ordered CaHf0.5Zr0.5O3 [P4/mmm]
functional: PBE
lattice constant a: 4.125 Å
lattice constant c: 8.251 Å
density: 5.274 g/cm³
mean distance to the nearest neighbour: 2.230 Å

YAlO3 [Imma], +0.75% [001] uniaxial strain
functional: PBE
volume: 10.4 Å³ per atom
experiment: unstrained YAlO3 (P63/mmc): volume = 12.34 Å³/atom (diffraction)

TiMoGe [R3m]
functional: PBE
remark: doubtful
lattice constant c: 10.49 Å

CuScCl4 [P2/m], cell parameters taken from CuInCl4
functional: LDA
remark: doubtful
hole mass (harmonic mean over directions): 2.080 m_e

NbS2, atomically thin sheet, cell parameters taken from MoS2
functional: LDA
density of states within about 0.2 eV of the Fermi level: 0.814 states/eV per atom

SbVSe4 [P-6m2], +0.5% [11-20] uniaxial strain
functional: LDA
net magnetic moment: 0.14 μB per atom

Pd2CuSn [P-6m2]
functional: PBEsol
density of states within about 0.2 eV of the Fermi level: 0.412 states/eV per atom
mean Fermi velocity: 6.178 10⁵ m/s

Ca3Mn4BiO12 [Pm]
functional: PBE+U
calculated gap between filled and empty bands at the mesh's k-points, which can be wider than the band gap (0 if under 0.1 eV): 0.00 eV